Task: estimate the r²SCAN+D3(BJ) result for tetragonal TiNbSe in P4/nmm, no. 129.
Answer: DOS within ~0.4 eV of E_F 0.586 states/eV per atom

Q: What does r²SCAN give for orthorhombic V5Tl in Cmmm, no. 65?
A: The DOS within ~0.4 eV of E_F is 0.834 states/eV per atom.

Q: What does TASK give for osmium replacing iron (Os_Fe) (6-fold site) in tetragonal Fe3O4 (ferroferric oxide) in I41/amd, no. 141 (sublattice concentration 1/12)?
A: The DOS within ~0.4 eV of E_F is 0.481 states/eV per atom, the spin polarisation near the Fermi level is -99.60 %, the net spin magnetic moment per cell is 52 Bohr magnetons and the maximum spin magnetic moment on a single atom is 4.095 Bohr magnetons.

Q: What does optB88-vdW give for tetragonal Sr3Fe2O7 in I4/mmm, no. 139?
A: The DOS within ~0.4 eV of E_F is 0.279 states/eV per atom, the spin polarisation near the Fermi level is -38.67 % and the maximum spin magnetic moment on a single atom is 2.605 Bohr magnetons.
When it is measured, the ordered moment is 3.58 μB (for Fe, give or take 0.11, the in-plane moment of an elliptical helix, smaller along c, at 10 K, by neutron diffraction, on a single crystal).